First-principles data

PET-OMat-S (machine-learned potential) predicts that Ni2Al3 in #164 (on the lattice of Pt2Al3) has a wavenumber of the lowest-lying optical phonon at the Brillouin zone centre (negative if imaginary) of 140.5 1/cm. AM05 gives Sn2CGe in P3m1 (-1% uniaxial strain along [0001]) a mean atomic volume of 22.3 Å³/atom. GGA-PBEsol gives NaCl-type silver fluoride a crystallographic density Dx of 7.255 g cm⁻³, an average nearest-neighbor distance of 2.440 Å, a unit cell dimension a of 4.879 Å and an average of the 6 shortest interatomic distances from the Ag site of 2.440 Å. Measurements on AgF (Fm-3m) find a density of 7.076 g/cm³ (293 K) and a = 4.92 Å (cF8). r²SCAN predicts that MgCr2O4 (magnesium chromite) in #141 has a K0 of 188 GPa. In the lab, MgCr2O4 (spinel, Fd-3m) shows a bulk modulus of 189 GPa. GGA-PBEsol predicts that Mg4Zn3O7 in R3m (-0.5% biaxial strain in the (0001) plane) has a strain along the (0001) plane normal of 0.293 %. GGA-PBE predicts that Hg3S2Se in #156 (on the lattice of Cd3S2Se) (remark: doubtful) has an elastic constant C44 of 11.47 GPa, a νH of 0.396, a speed of sound (longitudinal, polycrystalline) of 3.102 km s⁻¹, a transverse sound velocity vt of the polycrystalline aggregate of 1.290 km s⁻¹ and a θD from elastic constants of 144.3 K. GGA-PBEsol predicts that Ca2TiZrO6 in #123 (on the lattice of Pb2TiZrO6) has a calculated E_gap of 2.34 eV. GGA-PBEsol predicts that PbPdO2 (lead palladium oxide) in #74 has a density of states within about 0.4 eV of the Fermi energy of 0.098 states/eV per atom. GGA-PBEsol predicts that Nb3Sn (niobium-tin) in #194 has a density of states within about 0.2 eV of the Fermi energy of 1.220 states/eV per atom. GGA-PBEsol gives B2CS in #160 (remark: without LO-TO splitting) a top zone-centre optical mode of 1031 1/cm. GGA-PBEsol gives willemite-II silicon nitride in #220 (at 8 GPa) (remark: without LO-TO splitting) a top zone-centre optical mode of 956 1/cm. In the lab, Si3N4 (P63/m) at ambient pressure shows a highest zone-centre phonon of 1047 cm⁻¹ (Raman). DFT-LDA predicts that SnGe2N4 in R3m has a conduction-band effective mass of 0.12 m₀.